{"formula": "La7Se10", "sg": "#82", "xc": "r2SCAN meta-GGA", "computed band gap [eV]": 0.0}
{"formula": "sodium bismuth disulfide (NaBiS2)", "sg": "#43", "experimental value": "NaBiS2 (alloy, Fm-3m): band gap 1.4 eV (nanostructure, optical absorption)", "xc": "HSE06 with spin-orbit coupling", "computed band gap [eV]": 1.1}
{"formula": "trizirconium tetranitride (Zr3N4)", "sg": "#139", "experimental value": "Zr3N4 (phase not stated): band gap 2.2 eV (approximate value)", "xc": "r2SCAN meta-GGA", "computed band gap [eV]": 0.0}
{"formula": "Be2YB13", "sg": "#12", "xc": "HSE06 hybrid DFT", "computed band gap [eV]": 0.0}